First-principles data

Q: What does DFT-PBE give for the (010) surface of CoNiSi2 (Pmc21) (5.7 Å film)?
A: The work function Φ is 4.03 eV.

Q: What does DFT (r2SCAN) give for the (001) face of orthorhombic Ta$_{2}$WSi$_{6}$ (C222) (13.1-Å-thick slab)?
A: The work function Φ is 3.98 eV.

Task: estimate the DFT-PBE result for the (111) face of L12 Fe$_{3}$Pt (8.6-Å-thick slab).
Answer: work function Φ 4.82 eV

As measured, Sn (I41/amd) has a work function of 4.28 eV (photoelectric).
Task: estimate the DFT-PBE result for the (110) face of β-tin (4.2-Å-thick slab).
Answer: work function Φ 4.37 eV

Task: estimate the WC result for a (001) film of GeO2 (about 7 Å thick, with W for the outermost Ge).
Answer: work function Φ 3.64 eV

Task: estimate the DFT-PBEsol result for the (11$\bar{2}$0) face of hexagonal VReB$_{4}$ (P$\bar{6}$m2) (8.6-Å-thick slab).
Answer: work function Φ 4.55 eV

Task: estimate the DFT (r2SCAN) result for the (010) face of orthorhombic CoNiGeSi (Pmc2$_{1}$) (5.8-Å-thick slab).
Answer: work function Φ 4.30 eV

Task: estimate the MS2 result for a (10$\bar{1}$0) slab of aluminum (approx. thickness 7 Å, Ag instead of the outermost Al).
Answer: work function Φ 4.33 eV

When the (001) surface of TaC (Fm-3m) is measured, the work function is 4.3 eV ((001) face, experiment quoted from Aizawa).
Q: What does DFT (LDA) give for the (001) surface of rock-salt TaC (Fm-3m) (17.9 Å film)?
A: The work function Φ is 3.81 eV.

As measured, FeB (Pnma) has a work function of 3.6 eV.
Task: estimate the DFT (LDA) result for the (001) face of orthorhombic iron monoboride (Cmcm) (7.4-Å-thick slab).
Answer: work function Φ 5.36 eV

Q: What does DFT-PBE give for the (100) face of epsilon-Au$_{3}$In (9.4-Å-thick slab)?
A: The work function Φ is 4.90 eV.

Q: What does DFT-PBEsol give for the (11$\bar{2}$0) face of trigonal WAlN$_{2}$ (P3m1) (4.5-Å-thick slab)?
A: The work function Φ is 3.48 eV.

Q: What does DFT-PBE give for the (001) face of orthorhombic titanium monoselenide (Pnma) (6.3-Å-thick slab)?
A: The work function Φ is 3.99 eV.

Task: estimate the r2SCAN+SOC result for the (110) face of orthorhombic LaAg$_{2}$ (Imma) (10.0-Å-thick slab).
Answer: work function Φ 3.26 eV

Q: What does DFT (r2SCAN) give for the (110) surface of TiVGe2Si2 (F222) (4.2 Å film)?
A: The work function Φ is 4.59 eV.

Q: What does DFT-PBEsol give for the (001) face of orthorhombic TaW$_{2}$ (Fmmm) (20.2-Å-thick slab)?
A: The work function Φ is 4.88 eV.

Q: What does DFT-PBE give for the (11-20) surface of MoRu (P-6m2) (5.5 Å film)?
A: The work function Φ is 4.33 eV.

Task: estimate the DFT-PBEsol result for the (001) face of B20 RhSn (10.2-Å-thick slab).
Answer: work function Φ 4.45 eV

Task: estimate the DFT-PBE result for a neutral Te vacancy (next to 1 Hf and 2 Zr) in a sheet of HfZrS2Te2 (36-atom cell) (remark: doubtful).
Answer: work function Φ 4.57 eV

Q: What does DFT-PBE give for a (110) slab of molybdenum (around 9 Å in thickness)?
A: The work function Φ is 4.60 eV.

Q: What does PBE+D3(BJ) give for the (11-20) surface of CuZnSe2 (R3m) (5.8 Å film)?
A: The work function Φ is 5.60 eV.

Task: estimate the r2SCAN+SOC result for a (101) slab of MoCo (thickness ≈ 8 Å, indexed as {111} in the underlying cubic cell, Ir substituted for the outermost Co).
Answer: work function Φ 5.27 eV

Task: estimate the PW91 result for the (001) face of tetragonal vanadium(II) fluoride (P4$_{2}$/mnm) (4.9-Å-thick slab).
Answer: work function Φ 2.80 eV

Q: What does PBE+D4 give for the (110) surface of LaO (Fm-3m) (9.0 Å film)?
A: The work function Φ is 2.56 eV.

Task: estimate the DFT-PBEsol result for the (10-11) surface of PdNi4 (R-3m) (8.8 Å film).
Answer: work function Φ 4.93 eV

Q: What does DFT-PBE give for the (110) face of tetragonal ordered Si$_{0.5}$Sn$_{0.25}$Ge$_{0.25}$ (P4/mmm) (8.2-Å-thick slab)?
A: The work function Φ is 4.37 eV.

In experiments on Ni (Fm-3m), the work function is 5.15 eV (clean metal electrode).
Task: estimate the DFT-PBEsol result for the (10-10) surface of hcp Ni (P63/mmc) (4.2 Å film).
Answer: work function Φ 5.12 eV

Task: estimate the DFT-PBEsol result for the (100) surface of Ag2PdSn (Pmmn) (4.7 Å film).
Answer: work function Φ 4.39 eV

Q: What does DFT-PBE give for a (0001) slab of silver (approx. thickness 7 Å, Pd instead of the outermost Ag)?
A: The work function Φ is 5.34 eV.

Q: What does BLYP give for the (0001) face of hexagonal Ru$_{3}$Ga (P6$_{3}$/mmc) (8.7-Å-thick slab) (remark: doubtful)?
A: The work function Φ is 4.21 eV.

Q: What does DFT-PBEsol give for a 2D form of W$_{2}$TaMoSe$_{8}$?
A: The work function Φ is 5.40 eV.

Q: What does revPBE give for the (100) face of FeB-type YPt (10.4-Å-thick slab)?
A: The work function Φ is 2.36 eV.